{"compound": "Pb2 S1 Se1(100) surface", "space_group": "P4/nmm", "system": "film 6.4 angstroms in thickness", "method": "PBEsol", "theoretical direct band gap [eV]": 1.000, "lab value": "bulk PbS0.5Se0.5 (alloy, Fm-3m): band gap = 0.33 eV (300 K)"}
{"compound": "In2Ga2AlAs5", "space_group": "R3m", "system": "(11-20) surface, 4.2 Å film", "method": "HSEsol", "theoretical direct band gap [eV]": 2.364}